compound & symmetry & system & theory & remark & result & measured \\
\hline
berlinite (AlPO$_{4}$) & P3$_{2}$21, trigonal & uniaxial strain ∥ [11$\bar{2}$0]: -4.5% & DFT-PBEsol & - & volume 12.8 Å³/atom & unstrained AlPO4 (P3121): volume = 12.86 Å³/atom (diffraction) \\
ordered AlAs$_{0.625}$Sb$_{0.375}$ & Cm, monoclinic & - & PBE+SOC & doubtful: it includes the strain energy of another functional's geometry & formation energy -0.33 eV/atom & - \\
ordered In$_{0.5}$AlGa$_{0.5}$O$_{3}$ & R3, rhombohedral & (0001) plane strained biaxially by +3%, remaining dimensions unchanged & BLYP+D3(BJ) & doubtful & hole mass (harmonic mean over directions) 1.982 m_e & - \\
ordered BaZr$_{0.5}$Ti$_{0.5}$O$_{3}$ & P4/mmm, tetragonal & uniaxial strain ∥ [001]: +1.5% & r2SCAN+rVV10 & - & calculated band gap 2.26 eV & unstrained BaZr0.5Ti0.5O3 (alloy, Pm-3m): band gap = 3.3 eV (diffuse reflectance) \\
Co$_{3}$PtGeS$_{2}$ & R$\bar{3}$m, rhombohedral & using the PtCo$_{3}$SnS$_{2}$ cell parameters & DFT-PBEsol & - & calculated band gap 0.00 eV & - \\
BiSbTe3 & C2/m & - & PBE+D3(BJ) & - & bulk modulus 38 GPa & - \\
BaCa3O4 & C2/m & - & DFT-PBEsol & - & volume 15.4 Å³/atom & - \\
RbN3 & P4/mmm & - & GW (G₀W₀@PBE) & - & calculated smallest direct gap 6.726 eV & - \\
ordered Ge$_{0.5}$Sn$_{0.5}$O$_{2}$ & Cmmm, orthorhombic & uniaxial strain ∥ [010]: -3% & DFT-PBEsol & without LO-TO splitting & highest zone-center phonon frequency 819 cm-1 & - \\
SnO & Pmn2$_{1}$, orthorhombic & - & SevenNet-0+D3(BJ) (machine-learned potential) & - & formation energy -1.32 eV/atom & SnO (P4/nmm): formation enthalpy = -280.7 kJ/mol (298 K) \\
anti-rutile Ti$_{2}$N & - & - & DFT (LDA) & - & formation energy -1.64 eV/atom & formation enthalpy = -397.4 kJ/mol (handbook value quoted as experimental) \\
Sn$_{3}$SiGe$_{2}$N$_{6}$ & C2/m, monoclinic & - & DFT-PBEsol & - & calculated band gap 0.00 eV & - \\